DFT results

crystal	symmetry	system	theory	remark	result	experiment
NbWTi2O8	Imm2	-	PET-MAD-S 1.6 (machine-learned potential)	-	B0 229 GPa	-
TiSiO4	Pmn21	in the SnSiO4 lattice	GGA-PBEsol	-	me* 1.63 m₀	-
ZrSnO4	P-3m1	-	PBE+D3(BJ)	-	ΔHf -2.40 eV/atom	-
Na3AsS3	R3c	-	SevenNet-0 (machine-learned potential)	-	atomic volume 23.3 Å³/atom	Na3AsS3 (P213): volume 22.45 Å³/atom (diffraction)
WMoO6	Imma	at 2 GPa	r²SCAN	-	atomic volume 13.9 Å³/atom	-
ordered WS0.75SeTe0.25	P3m1	-	HSE03	-	computed band gap 0.81 eV	-
2H delafossite CuGaO2	-	(0001)-plane biaxial strain: -1.5%, cell clamped out of plane	HSE06+D3(BJ)	-	computed minimum vertical band gap 3.676 eV	CuGaO2 (Pna21): optical gap 1.47 eV (at an unstated temperature, by diffuse reflectance, on a powder)
wurtzite InN	-	(0001) plane strained biaxially by +3%	MACE-MPA-0 (machine-learned potential)	-	atomic volume 16.8 Å³/atom	unstrained InN (P63mc): volume 15.39 Å³/atom (diffraction)
InB2N3	Amm2	-	PET-OMAD-S (machine-learned potential)	doubtful: it includes the strain energy of another functional's geometry	ΔHf -0.36 eV/atom	-
K3Ru2OBr10	I4/mmm	-	MACE-MPA-0 (machine-learned potential)	-	B0 14 GPa	-
Sc3TaO7	C2221	-	GGA-PBE	-	computed minimum vertical band gap 3.490 eV	-
Li2IrO3	C2/m	uniaxial strain ε = +1% along [001]	HSE06@PBE	-	total magnetic moment per atom 0.17 μB per atom	-